Calculated properties

When SrBa2O3 in Immm, orthorhombic is calculated with r2SCAN+D3(BJ)-ATM (remark: doubtful), the hole effective mass (harmonic mean over directions) is 0.978 m₀.
When Cr4Pd in Fmmm is calculated with GGA-PBEsol, the atomic volume is 11.9 Å3/atom.
We ran LAK on WMo2AlC2 in P63/mmc and found that its average DOS within approximately ±0.4 eV of the Fermi level is 0.641 states/eV per atom.
We ran r²SCAN on tetra-auricupride (CuAu) (-1% uniaxial strain along [110]) and found that its atomic volume is 14.5 Å3/atom. Measurements on unstrained CuAu (P4/mmm) find a volume of 14.39 Å³/atom (diffraction).
We ran HSE on Y5LuN6 in C2/m and found that its calculated energy band gap is 1.08 eV.
When PbNi2Ta in Fm-3m, cubic is calculated with DFT-LDA, the bulk modulus B0 is 199 GPa.
When AlAuS2 in P42/m, tetragonal is calculated with TASK, the hole effective mass (harmonic mean over directions) is 0.810 m₀.
We ran r²SCAN on Ni8CrV in P4/m, tetragonal and found that its unit-cell edge length a is 5.553 Å, its cell length c is 3.447 Å, its mass per unit volume is 8.942 g/cc, its average distance from each atom to its closest neighbor is 2.451 Å, its shortest Cr–neighbor distance in the first coordination shell is 2.447 Å and its distance from Cr to its farthest first-shell neighbor is 2.474 Å.
When NbAlBa2O6 in Fm-3m, cubic (+2.4% uniaxial strain along [111], other dimensions held) is calculated with PET-OMat-S+D3(BJ) (machine-learned potential), the strain-induced change in total energy is 7.363 meV/atom and the uniaxial stress (+ tensile, − compressive) is 7.416 GPa.
We ran r²SCAN on Al5In2As4P3 in R3m, rhombohedral (+1% biaxial strain in the (0001) plane, other dimensions held) and found that its calculated minimum direct band gap is 1.607 eV.
We ran GGA-PBEsol on Ga3In2P3S3 in Pmm2, orthorhombic and found that its atomic volume is 22.8 Å3/atom.
We ran GGA-PBEsol on CsCl-type PdMn (+1% biaxial strain in the (110) plane) (remark: not the ground state) and found that its atomic volume is 14.6 Å3/atom. In experiments on unstrained PdMn (Pm-3m), the volume is 15.63 Å³/atom (diffraction).
We ran r²SCAN on RhCo3Zn4 in P4/mmm (on the lattice of RhPt3Zn4) and found that its average DOS within approximately ±0.2 eV of the Fermi level is 0.523 states/eV per atom, its spin polarization near the Fermi level is -29.02 % and its maximum site-projected spin moment is 1.756 μB.
We ran HSE on ordered Ga0.25Al0.75P in P3m1, trigonal (on the lattice of GaAl3As4) and found that its calculated energy band gap is 2.30 eV.
When SnSi7 in P3m1 (-1.6% uniaxial strain along [1-100]) is calculated with HSE, the average DOS within approximately ±0.2 eV of the Fermi level is 0.032 states/eV per atom.
We ran r²SCAN on Mo2Si3C5 in R3m, rhombohedral (remark: without LO-TO splitting) and found that its highest-frequency Γ mode without LO–TO splitting is 797 1/cm.